cesium tetrafluoroarsenate(III) [C2, No. 5], (100)-oriented surface, 19.0 Å thick layer | HSE06 | ionization potential (IP) 7.7 eV
BaLa2MnS5 [I4/mcm, No. 140] | PBEsol+SOC (remark: not the ground state) | largest local spin magnetic moment μ_spin 3.889 μ_B | max. abs. orbital moment on a single atom 0.007 μ_B; vs experiment: ordered moment = 4.21 μB (for Mn, at 7 K, by neutron diffraction, on a powder)
WPd2Ag [P4/mmm, No. 123], neutral missing Ag atom, 32-atom simulation cell, with respect to the elemental phases | PBEsol | ΔEf 1.4 eV
Ag2AlBSe4 [I-4], (100) surface, 8.6 Å film | HSE06 | calculated lowest direct band-gap energy E_dir 2.027 eV
ScCoTiSi2 [C2/m, No. 12], neutral Sc-on-Ti antisite defect, 30-atom simulation cell, with respect to the elemental phases | HSE06 (remark: doubtful: it includes the strain energy of another functional's geometry) | ΔEf -0.1 eV
RhCu [I41/amd] | r2SCAN | a-axis length 3.703 Å | c-axis lattice parameter 7.427 Å | calculated density 10.85 g/cm³ | mean distance to the closest neighbouring atom 2.619 Å | minimum nearest-neighbour distance 2.619 Å
cotunnite hafnia(010) surface, 6.6 Å thick layer | HISS+SOC | ionization potential (IP) 9.7 eV
ZnCd3Se4 [P-43m], Hg substituting for Zn, 1 in 4 | HSE06@PBE | calculated largest energy gap near the Fermi level 1.319 eV | calculated energy separation between the highest filled and lowest empty states 1.319 eV
TaCuGe [Pnma, No. 62] | PBEsol | cell volume per atom 14 Å³ per atom
SnGe5Si2 [Pmm2] | HSE06 | calculated largest energy gap near the Fermi level 0.533 eV | calculated energy separation between the highest filled and lowest empty states 0.533 eV
K3Cl2I [P-3m1, No. 164] | r2SCAN+D3(BJ) | reciprocal of the direction-averaged inverse hole effective mass 1.280 m₀
fluorite-type mercury(II) fluoride(110) surface, 3.9 Å thick layer | HSE06 | ionization potential (IP) 8.7 eV